V₂MoReS₈, 2D sheet, uniaxially strained in-plane by +4.5%, normal to a shortest lattice vector, remaining dimensions unchanged
functional: DFT (PBE)
vacuum work function: 5.81 eV

Sn5Si3 (P-43m)
functional: DFT (r2SCAN)
remark: without LO-TO splitting
ω_max(Γ): 333 1/cm

Cd₃S₂Se (P3m1, no. 156), -1% strain applied along the [0001] axis
functional: HSE06@PBE
calculated bandgap: 1.51 eV

alpha-LiAlO₂ (R3̄m, no. 166)
functional: r²SCAN+D4
V/N: 7.9 Å3/atom
observed: LiAlO2 (P41212): volume = 10.43 Å³/atom (345 K, diffraction)